First-principles data

[HISS] AgLiO [No. 65] (remark: doubtful): calculated band gap E_g = 0.8 eV
[SevenNet-0 (machine-learned potential)] wurtzite MgTe [P63mc]: total energy per atom referenced to the zinc-blende (B3) structure = 2.14 meV atom⁻¹
[r2SCAN] YGa2AlN4 [I-4], on the lattice of ScGa2AlN4: mean nearest-neighbor separation = 1.929 Å, mean distance between the yttrium site and the 4 closest atoms = 2.178 Å
[HSE06] BeO [Pm-3n], at 10 GPa: calculated band gap E_g = 7.2 eV; vs lab value: BeO (P63mc) at ambient pressure: band gap = 10.59 eV (ground-state structure, not zinc-blende)
[MACE-MPA-0 (machine-learned potential)] Al3B2P3As2 [No. 160]: C44 = 37.28 GPa, Poisson's ratio (Hill) = 0.314, Vickers hardness (empirical model) = 6.272 GPa, isotropic aggregate V_P = 6.940 km s⁻¹, speed of sound (shear waves, polycrystal) = 3.617 km s⁻¹, Debye temperature from elastic constants = 459.2 K
[HSE06] HfTi2SiO8 [Cmm2], at 4.5 GPa: cell volume per atom = 10 Å³ per atom
[rMS-RPBEl] Pd2Fe2Cr [No. 69] (remark: doubtful): DOS within ~0.4 eV of E_F = 0.786 states/eV per atom, spin polarization near the Fermi level = -31.01 %, largest on-site spin moment = 3.018 μ_B
[r2SCAN] CaMgAl [P-62m]: length of lattice vector a = 7.938 Å, lattice parameter c = 4.241 Å, crystallographic density D_x = 1.967 g cm⁻³, mean nearest-neighbor separation = 3.029 Å
[PBEsol] chalcopyrite InAgS2 [No. 122], -4.5% biaxial strain parallel to (001): calculated minimum direct energy gap = 0.242 eV; vs lab value: unstrained InAgS2 (chalcopyrite, I-42d): band gap = 1.9 eV
[PBEsol] TaRuAs [F-43m]: bulk elastic modulus = 209 GPa
[HSE06] D022 Pd3Nb [No. 139], +3.6% shear, axes [110] and [001]: calculated band gap E_g = 0.0 eV
[LDA] VTi2B6 [No. 191]: cell volume per atom = 8 Å³ per atom
[r2SCAN+rVV10] Ni3CoRh2Ti2 [No. 69]: cell volume per atom = 12 Å³ per atom
[LDA] Cu3Au-type Ir3V: cell volume per atom = 13 Å³ per atom; vs lab value: volume = 13.83 Å³/atom (diffraction)
[HSE06] InMoTaC [No. 187] (remark: without LO-TO splitting): ω_max(Γ) = 682 cm⁻¹
[r2SCAN+rVV10] MoSn2SiO6 [No. 146] (remark: doubtful: two programs disagree under rVV10): largest on-site spin moment = 1.266 μ_B
[PBEsol] Ga2Y [No. 194], same cell size and shape as CaGa2: mean nearest-neighbor separation = 2.747 Å, mean distance between the yttrium site and the 14 closest atoms = 3.196 Å
[SevenNet-l3i5 (machine-learned potential)] Sc4Sb3Se [No. 221]: cell volume per atom = 24 Å³ per atom
[LDA] Ca2PtRh3 [R-3m]: DOS within ~0.2 eV of E_F = 0.848 states/eV per atom
[MS-PBEl] AlZnZr2 [No. 65]: calculated band gap E_g = 0.0 eV
[HSE06] Mg3MoW2Rh6 [Cmmm]: calculated band gap E_g = 0.0 eV
[PBEsol] InAl2BN4 [P-42m], +1% biaxial strain in the (001) plane: cell volume per atom = 10 Å³ per atom
[HSE06] La2CaO4 [No. 227]: calculated band gap E_g = 5.3 eV
[r2SCAN] Ge2SiC [No. 115], at 12 GPa: length of lattice vector a = 3.461 Å, lattice parameter c = 5.018 Å, crystallographic density D_x = 5.119 g cm⁻³, mean nearest-neighbor separation = 2.085 Å, smallest first-neighbour distance of silicon = 2.262 Å, largest Si–ligand distance in the first coordination shell = 2.262 Å